DFT results

When Sc3TlO (Pm-3m) is calculated with hybrid DFT (HSE06), the DOS near EF (about ±0.2 eV) is 0.460 states/eV per atom.
When monoclinic Cd6SnS3Se4 (Cm) (cell parameters taken from Pb6SnS3Se4) is calculated with hybrid DFT (HSE06), the computed bandgap energy is 1.4 eV.
We ran PET-OMat-S (machine-learned potential) on tetragonal Co2NiPd (P4/nmm) and found that its Hill-averaged shear modulus GH is 85.05 GPa, its VRH Young's modulus is 220.1 GPa, its c11 is 323.1 GPa, its c12 is 79.70 GPa, its c13 is 142.6 GPa and its c33 is 231.8 GPa.
We ran DFT (PBEsol) on rhombohedral Hf2Mn3Fe (R-3m) (+0.75% isotropic strain within the (10-10) plane) and found that its net magnetic moment μ is 0.5 Bohr magnetons per atom.
When corundum-type Mg4Ta2O9 (P-3c1) (+1.5% biaxial strain in the (0001) plane) is calculated with DFT (r2SCAN) (remark: doubtful), the directionally averaged hole effective mass (harmonic mean) is 2.797 m₀.
We ran DFT (PBEsol) on tetragonal calcium titanium trioxide perovskite (ε_[001] = -0.75%, uniaxial) and found that its average volume per atom is 11 Å³/atom. Experiment gives unstrained CaTiO3 (I4/mcm) a volume of 11.76 Å³/atom (298 K, diffraction).
When Pb5Si4C3 (Pm) is calculated with PET-OMat-S (machine-learned potential) (remark: without LO-TO splitting), the highest-frequency Γ mode without LO–TO splitting is 1382 cm-1.
When hexagonal YRu3AlSn (P-6m2) is calculated with MGGAC, the computed bandgap energy is 0.0 eV.
When HgZnSe2 (Ima2) is calculated with DFT (PBEsol), the E − E(R3m ordering) is -6.864 meV/atom.
We ran DFT (PBEsol) on rhombohedral CsCuF6 (R-3) (+1.5% isotropic strain within the (10-10) plane) and found that its strain energy is -0.077 meV/atom and its average in-plane stress (tensile positive) is 0.384 GPa.
When Co2Cu3 (R-3m) is calculated with EAM (force field), the average volume per atom is 12 Å³/atom.
When a two-dimensional structure of ordered GaTe0.25Se0.25S0.5 (uniaxial ε = -1.5% along the shortest lattice translation) is calculated with DFT (LDA) (remark: doubtful), the ionisation energy is 5.5 eV.
We ran optB88-vdW on monoclinic Ag3POS3 (Cm) and found that its average electron effective mass is 0.24 m₀.
When rhombohedral Sr2CoGe (R3m) (ε_[0001] = -2%, uniaxial) is calculated with DFT (PBEsol), the computed bandgap energy is 0.0 eV.
When monoclinic C26H10F4S4 (P21/c) (1.5 GPa) is calculated with HSE06+D3(BJ), the computed Eg^dir is 2.778 eV.
We ran MACE-MPA-0 (machine-learned potential) on orthorhombic Cu2CoSiSe4 (Pmn21) (remark: not the ground state) and found that its Hill-averaged shear modulus GH is 22.16 GPa, its VRH Young's modulus is 59.42 GPa, its νH is 0.341, its longitudinal sound velocity vl (polycrystalline) is 4.199 km/s, its polycrystalline shear wave velocity is 2.065 km/s and its Debye temperature from elastic wave velocities is 249.6 K.
When tetragonal SmNi2Sb2 (I4/mmm) is calculated with DFT (LDA) (remark: not the ground state), the net magnetic moment μ is 1.2 Bohr magnetons per atom.
We ran vdW-DF2 on orthorhombic Au2SiSe2S (Cmc21) and found that its average volume per atom is 29 Å³/atom.
When orthorhombic ordered K2CuAs0.5Sb0.5 (Amm2) (ε_[100] = -3%, uniaxial) is calculated with DFT (LDA), the average electron effective mass is 0.24 m₀.
When tetragonal Nb5Cu2 (I4/mmm) is calculated with WC, the DOS near EF (about ±0.2 eV) is 0.969 states/eV per atom.
When monoclinic ordered NbPtSe2.5Te1.5 (Pm) is calculated with PET-OMat-S (machine-learned potential) (remark: doubtful: it includes the strain energy of another functional's geometry), the ΔEf is -0.5 eV atom⁻¹.
When hexagonal La2PtSb2 (P63/mmc) is calculated with DFT (r2SCAN) (remark: doubtful: the average over energy may be far from the value at the Fermi level itself, and can even change the other way), the DOS near EF (about ±0.2 eV) is 0.139 states/eV per atom.
When trigonal ordered CdSe0.5Te0.5 (P3m1) is calculated with TPSS, the computed Eg^dir is 0.413 eV.
We ran hybrid DFT (HSE06) on trigonal NiSn4 (P3121) and found that its DOS near EF (about ±0.4 eV) is 0.365 states/eV per atom.